Computed values

Crystal & Symmetry & Functional & Result & expt. \\
\hline
ClLa₂N & R3̄m & PBEsol with the coupling to phonons & Sommerfeld coefficient 2.50 mJ/(mol K²) & - \\
CdGeO₅Si & C2/c & HSE06 & average volume per atom 10.8 Å³/atom & - \\
ZnHfN2 & P3m1 & r2SCAN, averaged at 300 K & mean hole effective mass m_h* 0.58 mₑ & - \\
Ge2O3S & C2 & HSE06 & calculated band gap 4.38 eV & - \\
GeLaRu₂Si & I4mm & phonons alone in PBEsol, at 300 K & electron mean free path λ (300 K) 9.9 nm & - \\
LaSbTe₄ & P4mm & r2SCAN+D4 & average volume per atom 31.9 Å³/atom & - \\
Cl₄H₄InN & I4₁/a & the Bethe-Salpeter equation (on r2SCAN's bands) & total oscillator strength f_tot of the first bright exciton 0.48 per nm³; singlet-triplet splitting of the lowest excitons 311.5 meV; f_osc (first bright exciton, optimal polarization) 0.7 per nm³; E_b^BSE (lowest singlet exciton) 1.468 eV; energy of the first bright exciton relative to the lowest singlet exciton 0.000 meV & - \\
NaSnN & P63mc & r2SCAN & average volume per atom 17.4 Å³/atom & volume 17.44 Å³/atom (220 K, diffraction) \\
RbSnBr3 & R3c & HSE06 & calculated band gap 2.73 eV & - \\
intermetallic NaHgPb & P6̄m2 & r2SCAN & net spin moment 0.00 μB/atom & - \\
potassium mercury tin selenide (K₂HgSnSe₄) & I4̄2m & HSE06 & calculated band gap 2.44 eV & K2HgSnSe4 (tetragonal): band gap 2.01 eV \\
gallium tin iodide (Ga₂SnI₄) & C2/m & r2SCAN+rVV10 & mass density 5.07 g/cm^3; cohesive energy per atom 2.58 eV atom⁻¹ & - \\